Calculated properties

Calculations on ordered RbVBr1.5Cl1.5 (No. 6) with MACE-MPA-0 (machine-learned potential) (remark: not the ground state) yield a cell volume per atom of 29.6 Å³ per atom.

With HSEsol, we obtain for CuRhMo (No. 44) a cell volume per atom of 13.2 Å³ per atom.

Calculations on Co2SbAsS2 (No. 4) (+3% strain applied along the [001] axis) with HISS yield a cell volume per atom of 15.7 Å³ per atom.

Calculations on ZnMo2C (No. 187) with PET-OMAD-S (machine-learned potential) yield a cell volume per atom of 12.7 Å³ per atom.

With r²SCAN+rVV10, we obtain for Pb2CaI6 (No. 12) a cell volume per atom of 41.8 Å³ per atom.

Calculations on GaAgSr (No. 44) with DFT-r2SCAN yield a cell volume per atom of 24.3 Å³ per atom.

Calculations on Ni2Ti (No. 227) (+0.8% strain applied along the [001] axis) with DFT-PBEsol yield a cell volume per atom of 12.1 Å³ per atom.

With r²SCAN+SOC, we obtain for ordered CsPbICl1.5Br0.5 (No. 38) a cell volume per atom of 40.2 Å³ per atom.

With DFT-PBEsol, we obtain for TiZrGe (No. 189) a cell volume per atom of 17.6 Å³ per atom.

Calculations on Y2Se3 (No. 70) with DFT-PBEsol yield a cell volume per atom of 27.9 Å³ per atom.

With SevenNet-l3i5 (machine-learned potential), we obtain for fluorite-type Al2Pt (-2.4% strain applied along the [111] axis) a cell volume per atom of 17.5 Å³ per atom. In experiments on unstrained Al2Pt (Fm-3m), the volume is 17.20 Å³/atom (diffraction).

Calculations on Sn2VS5Se (No. 156) with r²SCAN+D3(BJ) yield a cell volume per atom of 21.9 Å³ per atom.

With rSCAN, we obtain for ZrMg2N2 (No. 164) a cell volume per atom of 13.6 Å³ per atom.

Calculations on CdRb2Cl2Br2 (No. 139) with WC yield a cell volume per atom of 33.1 Å³ per atom.

With DFT-r2SCAN, we obtain for AlZn3 (No. 12) (-2% equibiaxial strain in (010)) (remark: doubtful: the k-mesh, or the interpolation on it, may be too coarse) a cell volume per atom of 14.8 Å³ per atom.

With r²SCAN+rVV10+SOC, we obtain for AgAu3 (No. 25) a cell volume per atom of 17.0 Å³ per atom.

With DFT-PBEsol, we obtain for Ta2BaO6 (No. 162) a cell volume per atom of 15.4 Å³ per atom.

With DFT-HSE06, we obtain for ordered Mg0.5Cd0.5SiSb2 (No. 82) a cell volume per atom of 30.1 Å³ per atom.

Calculations on CaSeO4 (No. 31) with DFT-PBEsol yield a cell volume per atom of 14.3 Å³ per atom.

With GFN1-xTB (tight binding), we obtain for ordered In0.2Ga0.2Al0.6P (No. 44) (-0.5% equibiaxial strain in (001)) a cell volume per atom of 22.4 Å³ per atom.

With DFT-PBEsol, we obtain for InRh2Li (No. 225) a cell volume per atom of 14.5 Å³ per atom.

Calculations on Ga2Te5 (No. 87) with HSE12 yield a cell volume per atom of 32.5 Å³ per atom.

With PET-OMat-S (machine-learned potential), we obtain for Al2InP3 (No. 119) (+1% equibiaxial strain in (001)) a cell volume per atom of 22.8 Å³ per atom.

With DFT-PBEsol, we obtain for ordered ZnS0.5Se0.5 (No. 160) (+2% equibiaxial strain in (0001)) a cell volume per atom of 21.3 Å³ per atom.